According to PET-MAD-S 1.6+D3(BJ) (machine-learned potential), RbBS3 [P2_1/c, no. 14] has a formation energy of -1.0 eV/atom. According to PET-OMat-S+D3(BJ) (machine-learned potential), indium monosulfide (InS) [C2/m, no. 12] has a volume of 22 Å³/atom. In experiments on InS (Pnnm), the volume is 23.29 Å³/atom (diffraction). According to PBE, InGa2As3(010) [Imm2, no. 44] (12.5 Å thick film) has a surface energy of 0.5 J/m2. According to r²SCAN, the (100) surface of PtNiGe [Pmmn] (7.0 Å film) has a work function of 4.9 eV. At the PBE level, a S dopant on a Cl site in LuBi2O4Cl [P4/mmm, no. 123] (1/4 substitution) shows a calculated widest gap near the Fermi level of 1.096 eV and a calculated gap between filled and empty levels of 0.000 eV. According to r²SCAN, the (111) surface of delta-TiH2 [Fm-3m] (7.7 Å film) has a density of states within about 0.2 eV of the Fermi level of 0.632 states/eV per atom. According to PBEsol, Ti8CN3(100) [Cmmm, no. 65] (10.4 Å thick film) has a work function of 3.5 eV. At the LDA level, PtPdSi2(010) [Pmc2_1, no. 26] (5.9 Å thick film) shows a surface energy of 2.3 J/m2.